{"formula": "U", "sg": "Cmcm", "experiment": "volume 20.58 Å³/atom (diffraction)", "xc": "DFT-HSE06", "atomic volume [Å³/atom]": 19.2}
{"formula": "tetragonal Zn2Rh4TiGe", "sg": "P4/mmm", "case": "-2% biaxial strain in the (001) plane", "xc": "r²SCAN+SOC", "calculated E_gap [eV]": 0.00}
{"formula": "Cd3Zn3Se5Te", "sg": "P3m1", "case": "+0.8% biaxial strain in the (0001) plane", "xc": "DFT-HSE06", "length of lattice vector a [Å]": 4.267, "c-axis length [Å]": 20.77, "theoretical density [g/cm3]": 5.352, "mean distance to the closest neighbouring atom [Å]": 2.549, "shortest Se nearest-neighbour distance [Å]": 2.465, "longest Se–neighbour distance in the first coordination sphere [Å]": 2.660}
{"formula": "monoclinic SnCd2Se3S", "sg": "Cm", "case": "Cm order with 50% unlike pairs", "xc": "DFT-HSE06", "theoretical density [g/cm3]": 5.085, "mean distance to the closest neighbouring atom [Å]": 2.515, "length of lattice vector a [Å]": 11.91, "lattice parameter b [Å]": 8.125, "c-axis length [Å]": 8.271, "β (conventional cell) [°]": 90.71}